Computed values

InGaAsSb [Pmm2], +1.2% biaxial strain in the (001) plane
functional: PET-MAD-S 1.6 (machine-learned potential)
volume: 29.0 Å³ per atom

Sc2Ge2Te5 [P-3m1]
functional: rev-vdW-DF2
formation energy: -0.70 eV per atom

HfTiS4 [Pmmn]
functional: PBE
hole mass (harmonic mean over directions): 0.348 m_e

WMo3Te8 [Pmm2], +2% [001] uniaxial strain
functional: HSE06@PBE
calculated band gap: 1.07 eV

LaOBiS2, sheet, +1% biaxial strain in its plane
functional: HSE06@PBE
ionization energy: 5.61 eV

CuSe (cupric selenide) [P6_3mc]
functional: PBE+D3(BJ)
density of states within about 0.2 eV of the Fermi level: 0.726 states/eV per atom
mean Fermi velocity: 4.898 10⁵ m/s
energy relative to the P63/mmc structure: 19.75 meV/atom

Cu2AlGaS4 [I-4]
functional: PBE+D3
electron effective mass: 0.18 electron masses

InNbSe2Te2 [P-6m2]
functional: r2SCAN+D3(BJ)
lattice constant a: 3.746 Å
lattice constant c: 12.63 Å
density: 6.718 g/cm³
mean distance to the nearest neighbour: 2.777 Å

Ni3Cu3InSn [Pmm2]
functional: PBEsol
volume: 14.5 Å³ per atom

Cs2LiInCl6 [Fm-3m]
functional: PBEsol
volume: 26.7 Å³ per atom
experiment: Cs2LiInCl6 (R-3m): volume 28.02 Å³/atom (diffraction)

LaFe3Si2 [P6/mmm]
functional: PET-OMat-S (machine-learned potential)
remark: not the ground state
elastic constant C44: 86.17 GPa
Poisson's ratio (Hill average): 0.290
longitudinal speed of sound in a polycrystal: 5.358 km/s
transverse speed of sound in a polycrystal: 2.916 km/s
elastic Debye temperature: 394.3 K

NiAu2CdZn4 [R-3m]
functional: MACE-MPA-0 (machine-learned potential)
formation energy: -0.13 eV per atom

HfZrGe2O8 [Pmm2]
functional: PBE+D3(BJ)
longest distance from Ge to its first shell of neighbours: 1.936 Å

CrVAs2Cl2 [P-6m2], +1% [11-20] uniaxial strain
functional: rev-vdW-DF2
lattice constant c: 26.35 Å
density: 4.990 g/cm³
mean distance to the nearest neighbour: 2.423 Å
shortest distance from Cl to its first shell of neighbours: 2.303 Å
longest distance from Cl to its first shell of neighbours: 2.393 Å
mean transverse strain: -0.336 %

WMoS2Se2 [P3m1]
functional: GFN1-xTB (tight binding)
electron effective mass: 0.97 electron masses

PbLi2Sn [Fm-3m]
functional: HSE06
calculated band gap: 0.00 eV

CuPt-ordered Ga2PAs, (0001)-plane biaxial strain: +2%, cell clamped out of plane
functional: GW (G₀W₀@PBE)
calculated smallest direct gap: 1.467 eV
experiment: GaP0.5As0.5 (alloy, F-43m): smallest direct gap 2.04 eV (polycrystal, 1e+17 carriers per cm³, 300 K, electroreflectance)

Mn2OSeI2 [Pmm2]
functional: rev-vdW-DF2
density: 5.150 g/cm³
mean distance to the nearest neighbour: 2.420 Å
lattice constant a: 3.523 Å
lattice constant b: 4.884 Å
lattice constant c: 8.595 Å
mean distance from the Mn site to its first shell of neighbours: 2.397 Å

LaPdFeGe2 [F222], (001)-plane biaxial strain: -0.8%
functional: PBEsol
longest distance from Ge to its first shell of neighbours: 2.606 Å
strain normal to the (001) plane: 0.873 %

WS2 (tungsten(IV) sulfide), nanosheet, uniaxial Δa/a0 = -0.5%, with a the shortest lattice vector
functional: PBE
energy relative to the unstrained cell: 0.318 meV/atom
uniaxial stress, positive in tension: -0.697 N/m

LiTiV2O6 [Cm], (100)-plane biaxial strain: -2.4%
functional: PBEsol
longest distance from Ti to its first shell of neighbours: 2.097 Å
strain normal to the (100) plane: 1.914 %

RbKLa2S4 [C2/m]
functional: PET-OMat-S+D3(BJ) (machine-learned potential)
formation energy: -2.03 eV per atom

TlIn [R-3m]
functional: PET-OMAD-S (machine-learned potential)
volume: 27.1 Å³ per atom

ScB2AlN4 [P-42m]
functional: PBE
volume: 9.0 Å³ per atom

LaAgOS [P3m1], at 1 GPa
functional: HSE06
calculated smallest direct gap: 1.070 eV

GaYN2 [P-6m2]
functional: PBEsol
density: 5.428 g/cm³
mean distance to the nearest neighbour: 2.167 Å
lattice constant a: 3.754 Å
lattice constant c: 4.678 Å
mean distance from the Y site to its 3 nearest neighbours: 2.167 Å

HfNi2Si2 [I4/mmm], -0.8% biaxial strain in the (001) plane
functional: PBE
volume: 13.5 Å³ per atom

rhombohedral Sb [R-3m]
functional: PBE
remark: doubtful
density of states within about 0.2 eV of the Fermi level: 0.067 states/eV per atom

BaSb2O6 [P-31m], on the lattice of SrSb2O6
functional: PBEsol+D3(BJ)
calculated band gap: 2.90 eV

GaAlO3 [Cm]
functional: HSE06@PBE
calculated smallest direct gap: 4.866 eV
experiment: GaAlO3 (alloy, R-3c): band gap 6.45 eV (film, XPS energy-loss onset)

CdMnSeTe [Cm], +1.5% strain along [100], no Poisson relaxation
functional: LDA
largest spin moment on one atom: 4.200 μB

Mg5ZnO6 [P-6m2]
functional: optB88-vdW
hole mass (harmonic mean over directions): 2.307 m_e